Crystal & Space group & observed & Theory & Remark & Result \\
\hline
Zn12Sb2S15 & Cm & - & HSE06 & - & calculated bandgap 2.28 eV \\
Tl$_3$SeCl & #63 & - & r2SCAN+rVV10 & - & ΔH$_f$ -0.63 eV atom⁻¹ \\
Na3TiPt2 & P4/mmm & - & r²SCAN & - & calculated density 6.25 g/cm³; formation energy with respect to competing phases 40 meV per atom; E$_{coh}$ per atom 3.66 eV atom⁻¹; DOS(E$_F$) 0.49 per eV per atom \\
Na$_2$Zn$_5$Sc$_2$S$_9$ & #156 & - & r²SCAN & - & magnetic moment per atom 0.00 μB per atom \\
CaMgHg$_2$ & #225 & - & r²SCAN & - & magnetic moment per atom 0.00 μB per atom \\
Ta$_2$OTe$_4$Br$_{10}$ & #2 & - & r2SCAN+D4 & - & ν$_{NQR}$(⁷⁹Br) 78.2 MHz \\
BaTiSe3 & Cmc21 & BaTiSe3 (P31c): band gap 0.2 eV (lowest absorption edge in polarised infrared transmission) & HSE06 with spin-orbit coupling & - & calculated bandgap 0.12 eV \\
Sr$_2$HgSn & #63 & - & r2SCAN+rVV10 & - & magnetic moment per atom 0.00 μB per atom \\
Na$_3$SeF & #221 & - & r2SCAN+rVV10 & - & ΔH$_f$ -1.94 eV atom⁻¹ \\
AgMgO$_2$ & #194 & - & r²SCAN & the magnetic order is undecided & maximum magnetic moment on an individual atom 0.16 μB; magnetization 0.10 T; magnitude of the spin polarization at the Fermi level 40 %; energetic preference for ferromagnetism over the lowest-lying alternative ordering 1.8 meV per magnetic atom \\
Pb$_3$SI$_3$Br & #11 & - & HSE06+D3 & - & calculated lowest direct bandgap 2.67 eV; calculated density 6.95 g/cm³; formation energy with respect to competing phases -4 meV per atom \\
LiAl$_2$ & #141 & - & r2SCAN, from the optical spectrum & - & free-carrier plasma energy 6.43 eV \\